First-principles data

Calculations on CuCd2GaTe4 (space group I-4, No. 82) (temperature: 300) with Boltzmann equation in r2SCAN+rVV10 yield a mean lattice thermal conductivity in r2SCAN with dispersion forces at 300 K of 4.6 W/(m K), a lattice thermal conductivity in its worst direction at 300 K by the Boltzmann equation in r2SCAN of 4.27 W/(m K), a ratio of the best direction's lattice thermal conductivity to the worst's at 300 K by the Boltzmann equation in r2SCAN of 1.12, a mean width of the phonons, as a share of their frequency, at 300 K by the Boltzmann equation in r2SCAN of 1.74 % and a share of the lattice thermal conductivity that is tunnelling between modes at 300 K by the Boltzmann equation in r2SCAN of 2.13 %.
With Boltzmann equation in r2SCAN+rVV10, we obtain for MgZnS2 (space group Pna2_1, No. 33) (temperature: 300) a mean lattice thermal conductivity in r2SCAN with dispersion forces at 300 K of 12.81 W/(m K), a lattice thermal conductivity in its worst direction at 300 K by the Boltzmann equation in r2SCAN of 12.30 W/(m K), a ratio of the best direction's lattice thermal conductivity to the worst's at 300 K by the Boltzmann equation in r2SCAN of 1.10, a mean width of the phonons, as a share of their frequency, at 300 K by the Boltzmann equation in r2SCAN of 1.10 % and a share of the lattice thermal conductivity that is tunnelling between modes at 300 K by the Boltzmann equation in r2SCAN of 1.52 %.
With Boltzmann equation in r2SCAN+rVV10, we obtain for chalcopyrite copper gallium telluride (temperature: 300) a mean lattice thermal conductivity in r2SCAN with dispersion forces at 300 K of 13.13 W/(m K), a lattice thermal conductivity in its worst direction at 300 K by the Boltzmann equation in r2SCAN of 13.07 W/(m K), a ratio of the best direction's lattice thermal conductivity to the worst's at 300 K by the Boltzmann equation in r2SCAN of 1.01, a mean width of the phonons, as a share of their frequency, at 300 K by the Boltzmann equation in r2SCAN of 1.00 % and a share of the lattice thermal conductivity that is tunnelling between modes at 300 K by the Boltzmann equation in r2SCAN of 1.22 %. Measurements on it find a thermal conductivity of 7.4 W/(m K) (300 K).
With Boltzmann equation in r2SCAN+rVV10, we obtain for MgCdSe2 (space group Pna2_1, No. 33) (temperature: 300) a mean lattice thermal conductivity in r2SCAN with dispersion forces at 300 K of 4.19 W/(m K), a lattice thermal conductivity in its worst direction at 300 K by the Boltzmann equation in r2SCAN of 3.87 W/(m K), a ratio of the best direction's lattice thermal conductivity to the worst's at 300 K by the Boltzmann equation in r2SCAN of 1.20, a mean width of the phonons, as a share of their frequency, at 300 K by the Boltzmann equation in r2SCAN of 1.21 % and a share of the lattice thermal conductivity that is tunnelling between modes at 300 K by the Boltzmann equation in r2SCAN of 2.35 %.